Simulation summary

DFT-HSE06 run on As1 Au1 O2 in P2_1/m, +0.8% (001) biaxial strain finished: calculated band gap = 2.33 eV
WC run on Ge1 Lu2 Ni2 Si1 in P-6m2 finished: calculated band gap = 0.00 eV
DD-r²SCANH run on TeO2 in C2 finished: calculated band gap = 4.45 eV [measured: TeO2 (P41212): band gap 3.58 eV (powder, 295 K, diffuse reflectance)]
DFT-PBEsol run on Mn3FeNi2Al6 in Cmmm finished: calculated band gap = 0.00 eV
DFT-HSE06 run on Cd2SO in Pmc21 finished: calculated band gap = 1.39 eV
HISS run on C5 Mo2 W2 Zr1 in P3m1, constrained to the TaW2Mo2C5 lattice finished: calculated band gap = 0.00 eV
DFT-HSE06 run on Ge1 Sn1 in P-3m1, external pressure of 4 GPa finished: calculated band gap = 0.00 eV
DFT (LDA) run on Cl1 La1 Se1 in Pmmn finished: calculated band gap = 2.12 eV